Within PBE+D3, PbSeTeZn (space group R3m, No. 160) is found to have a theoretical minimum direct band gap of 1.445 eV. Within GW (G0W0 from PBE), BrIn (space group Cmcm, No. 63) is found to have a theoretical minimum direct band gap of 2.078 eV. In the lab, BrIn (Cmcm) shows a smallest direct gap of 2.33 eV (2 K, polarised reflection).